Compound; Space group; Case; Theory; Computed band-gap energy [eV]; measured
monoclinic Sc2S3 (scandium(III) sulfide); C2/m; -2.25% uniaxial strain along [010]; DD-r²SCANH; 2.25; unstrained Sc2S3 (Fddd): band gap 2.8 eV
trigonal GaBNP; P3m1; at 2 GPa; HSE06; 1.49; -
tetragonal Ga3Al2N5; I-4m2; at 2 GPa; r²SCANh; 3.75; Al0.4Ga0.6N (alloy, wurtzite, P63mc): band gap 4.22 eV (film, 295 K, optical transmission)
orthorhombic ZrTiNbPd; Cmm2; -; r²SCAN+rVV10; 0.00; -
trigonal MgLuAu2Zn2; P-3m1; -; PBEsol; 0.00; -
LaYTl2S4; P2/m; +2.4% biaxial strain in the (001) plane, other dimensions held; LAK; 2.17; -
PbCd3Se4; I-42m; -; LAK; 1.63; -
monoclinic Sb4Se4TeS; P2/m; -1.5% biaxial strain in the (001) plane; HSE06+D3(BJ); 0.15; -
tetragonal Rb2GaF5; P4/mmm; -; PBEsol; 5.73; -
Nb2PtSi2; Immm; -; HISS; 0.00; -
trigonal TiSiC2; P3m1; at 9 GPa; DD-r²SCANH; 1.51; -
Ti3ZrC2As2; P3m1; -; r²SCAN; 0.00; -
monoclinic GaAl2N3; Cc; -; r²SCAN+SOC; 3.86; GaAl2N3 (alloy, P63mc): band gap 4.87 eV (film, optical transmittance and reflectance)
orthorhombic NbWMoMn; Imm2; -; r²SCAN; 0.00; -
orthorhombic TaNbP2; Pmm2; +0.75% biaxial strain in the (010) plane; HSE12s; 0.00; -
NaCl-type magnesium selenide; -; -2% biaxial strain in the (001) plane; QSGW; 3.50; unstrained MgSe (zincblende, F-43m): band gap 4.0 eV